DFT results

PBE0 gives monoclinic Sr2SiO4 a calculated largest gap near E_F of 7.062 eV and a calculated energy gap between occupied and unoccupied states of 7.062 eV. HSE06 gives S substituting for F (next to 1 V) in Cs2VF4 in I4/mmm (1 in 20) (remark: not the ground state) a calculated largest gap near E_F of 1.689 eV, a calculated energy gap between occupied and unoccupied states of 0.670 eV, a net μ_spin per cell of 14 Bohr magnetons and a maximum local spin moment of 2.697 Bohr magnetons. r2SCAN gives Se replacing O (site 2 of 2) in monoclinic NaZnSO4F in C2/c (1/16 substitution) a calculated largest gap near E_F of 3.746 eV and a calculated energy gap between occupied and unoccupied states of 3.746 eV. optB86b-vdW gives a neutral Pb-site vacancy (site 2 of 3) in triclinic MgPb3S3Se in P1 (supercell of 32 atoms) a calculated largest gap near E_F of 1.024 eV and a calculated energy gap between occupied and unoccupied states of 0.000 eV. HSE06 predicts that Ag replacing Na in rhombohedral NaBa3BiO6 in R-3c (1/4 substitution) has a calculated largest gap near E_F of 2.915 eV and a calculated energy gap between occupied and unoccupied states of 2.915 eV. HSEsol predicts that molybdite (MoO3) has a calculated largest gap near E_F of 3.239 eV and a calculated energy gap between occupied and unoccupied states of 3.239 eV. When it is measured, the band gap is 2.8 eV (powder, diffuse reflectance). PBEsol gives Li substituting for Al in AlN in Fm-3m (1 in 27) a calculated largest gap near E_F of 4.702 eV and a calculated energy gap between occupied and unoccupied states of 0.000 eV. Experimentally, undoped AlN (wurtzite, P63mc) has a band gap of 6.28 eV (300 K). DD-RSH-CAM predicts that Pb replacing Si in CdI2-type SiS2 in P-3m1 (1/9 substitution) has a calculated largest gap near E_F of 1.848 eV and a calculated energy gap between occupied and unoccupied states of 1.848 eV.